Calculated properties

crystal  symmetry  system  theory  V/N [Å³ per atom]  lab value
FeNiSi4  R-3m  no spin  DFT-PBE  13  -
CaCoO2  P-421m  -  r2SCAN+U  13  -
cubic ordered Ge0.5Si0.5F4  P-43m, No. 215  -  rev-vdW-DF2  16  -
trigonal Mn2MgP2  P-3m1, No. 164  -  DFT (r2SCAN)  17  -
tetragonal BeNi2Mn2  I4/mmm, No. 139  -  r2SCAN+rVV10  11  -
hexagonal TiLa3P5  P63/mcm, No. 193  -  DFT (r2SCAN)  22  -
MnGaAlO4  Imma  -  r2SCAN+U  10  -
rhombohedral HfSeS  R3m, No. 160  -  DFT (r2SCAN)  26  -
AgCl  R3m  -  DFT (r2SCAN)  23  AgCl (Fm-3m): volume = 21.33 Å³/atom (diffraction)
monoclinic NbF4  C2/m, No. 12  no spin  r2SCAN+rVV10  13  -
C14 Mg2Y  -  -  DFT-PBE  26  volume = 25.47 Å³/atom (diffraction)
cubic perovskite CoTlF3  -  -  r2SCAN+U  14  -
monoclinic MnKO2  P21/m, No. 11  -  r2SCAN+rVV10  14  -
Na2Te7  R-3  -  r2SCAN+rVV10  35  -
tetragonal BaCsAs  P4/nmm, No. 129  -  DFT-PBE  47  -
AlB2-type WB2  P6/mmm  -  DFT (r2SCAN)  9  volume = 8.03 Å³/atom (diffraction)
tetragonal V2MgO6  I4/mmm, No. 139  -  DFT (r2SCAN)  28  V2MgO6 (C2/m): volume = 11.28 Å³/atom (diffraction)
tetragonal AuLaSb2  P4/nmm, No. 129  -  r2SCAN+rVV10  26  volume = 25.66 Å³/atom (diffraction)
triclinic WCo2Sr3O9  P1, No. 1  -  r2SCAN+U  12  -
orthorhombic AlBe2CuSe4  Pmn21, No. 31  -  DFT (r2SCAN)  19  -
hexagonal LaP  P63/mmc, No. 194  no spin  DFT-PBE  29  LaP (Fm-3m): volume = 27.18 Å³/atom (diffraction)
monoclinic MoBrF2  C2/m, No. 12  -  r2SCAN+rVV10  19  -
monoclinic Ca2CN2I2  C2/m, No. 12  -  r2SCAN+rVV10  25  -
orthorhombic CuAcRaSe3  Cmcm, No. 63  -  hybrid DFT (HSE06)  31  -
monoclinic CrCuRbF6  C2, No. 5  -  r2SCAN+U  15  -
trigonal GaCo2Li3O6  P-3m1, No. 164  -  r2SCAN+U  8  -
Tl3ScF6  Fm-3m  -  DFT (r2SCAN)  20  -
monoclinic H2SCl2O4  Cm, No. 8  -  r2SCAN+D4  14  -
monoclinic Eu2O3  C2/m, No. 12  -  DFT (r2SCAN)  15  Eu2O3 (Ia-3): volume = 16.05 Å³/atom (diffraction)
cubic OsSc3  Pm-3n, No. 223  -  DFT (r2SCAN)  20  -
tetragonal V2Sm2O3S2  I4/mmm, No. 139  -  DFT (r2SCAN)  15  -
triclinic GeSbH4Cl3  P1, No. 1  -  HSE06+D3  19  -